DFT results

Crystal	Symmetry	Case	Functional	Remark	Result	lab value
NbMoSe4	Pmma	-	PET-OMAD-S (machine-learned potential)	doubtful: it includes the strain energy of another functional's geometry	formation energy -0.81 eV per atom	-
Al4PAsBiSb	Pm, monoclinic	-	r2SCAN0	-	calculated band gap 1.59 eV	-
Cu2FeSiSe4	Pmn21, orthorhombic	-	MACE-MPA-0 (machine-learned potential)	not the ground state	lowest optical phonon at the zone centre (negative if imaginary) 44.52 cm⁻¹	-
Nb4Mo8IrRh3	Cm, monoclinic	(001) plane strained biaxially by +3%	TM	-	density of states within about 0.4 eV of the Fermi level 1.113 states/eV per atom	-
Au8Li	I4/mmm	-	WC	-	calculated band gap 0.00 eV	-
CrAl	Fd-3m, cubic	(110) biaxial strain, ε_∥ = +3%, ε_⊥ = 0	HSE06 hybrid DFT	-	magnetic moment 0.00 μB per atom	-
LiNbO3-type ZnGeO3	-	4.5 GPa	r2SCAN meta-GGA	-	volume 9.3 Å³ per atom	-
C4H5NO4S	P-1, triclinic	(001) biaxial strain, ε_∥ = +4.5%, ε_⊥ = 0	HSE06+D3	-	calculated band gap 5.10 eV	-
C4H11NO2Te	Pmn21, orthorhombic	-	HSE06+D3(BJ)	-	calculated smallest direct gap 4.053 eV	-
Fe5Pt4Ni4	I4/m	at 4 GPa	BEEF-vdW	-	density of states within about 0.4 eV of the Fermi level 1.006 states/eV per atom; spin polarisation near the Fermi level -47.84 %; largest spin moment on one atom 2.788 μB	-
SiSSe	I-4m2, tetragonal	-	DFT-LDA	-	energy relative to the Pmm2 order 0.759 meV/atom	-
Co8Pt	I4/mmm, tetragonal	-	r2SCAN meta-GGA	-	density of states within about 0.2 eV of the Fermi level 0.785 states/eV per atom; spin polarisation near the Fermi level -67.58 %; largest spin moment on one atom 1.890 μB	-
La2Mo2C3	C2/m, monoclinic	-	r2SCAN meta-GGA	-	density 7.249 g/cm³; mean distance to the nearest neighbour 2.220 Å; lattice constant a 12.45 Å; lattice constant b 3.481 Å; lattice constant c 6.004 Å; β of the conventional cell 117.1 °	-
MnFe6Al5	Cmmm, orthorhombic	(001) plane strained biaxially by -1%	MACE-MPA-0 (machine-learned potential)	-	energy relative to the unstrained cell 1.188 meV/atom; mean in-plane stress, positive in tension -1.610 GPa	-
CaBi2TiO6	R3	at 8 GPa	WC	-	calculated band gap 2.88 eV	-
GePb8C	R3m, rhombohedral	-	DFT (PBEsol)	-	formation energy 0.68 eV per atom	-
YLuC3N6	R3, rhombohedral	-	MACE-MPA-0 (machine-learned potential)	-	shear modulus (Hill average) 26.42 GPa; Young's modulus (Hill average) 72.22 GPa; elastic constant C11 97.23 GPa; elastic constant C12 59.60 GPa; elastic constant C13 84.92 GPa; elastic constant C33 270.6 GPa	-
HfTa4Mo	Amm2	-	MACE-MPA-0 (machine-learned potential)	-	shear modulus (Hill average) 34.51 GPa; Young's modulus (Hill average) 97.38 GPa; Poisson's ratio (Hill average) 0.411; longitudinal speed of sound in a polycrystal 3.886 km/s; transverse speed of sound in a polycrystal 1.513 km/s; elastic Debye temperature 193.7 K	-
HfSn3S4Se2Te2	Cm	-1.6% biaxial strain in the (001) plane	r2SCAN+D3(BJ)	-	density of states within about 0.4 eV of the Fermi level 0.194 states/eV per atom; energy relative to the unstrained cell 2.686 meV/atom; mean in-plane stress, positive in tension -0.991 GPa	-
AgCd5	I4/mcm, tetragonal	-	TM	-	density of states within about 0.4 eV of the Fermi level 0.305 states/eV per atom	-
L21 Co2FeSi	-	-	DFT-LDA	-	magnetic moment 1.24 μB per atom	saturation moment per atom = 1.5 μB (Heusler L2_1, low temperature magnetometry)
Ru6CoAu	Pm-3, cubic	with the lattice vectors of Ru6CoCu	r2SCAN meta-GGA	doubtful	magnetic moment 0.24 μB per atom	-
TaMo2O8	C2/m, monoclinic	-	DFT (PBEsol)	-	formation energy -2.28 eV per atom	-
Ba4SnGe3O12	P1, triclinic	(001) plane strained biaxially by +1%	HSE06 hybrid DFT	-	lattice constant a 4.552 Å; lattice constant b 5.937 Å; lattice constant c 13.08 Å; density 5.064 g/cm³; mean distance to the nearest neighbour 1.950 Å; shortest distance from Ge to its first shell of neighbours 1.718 Å	-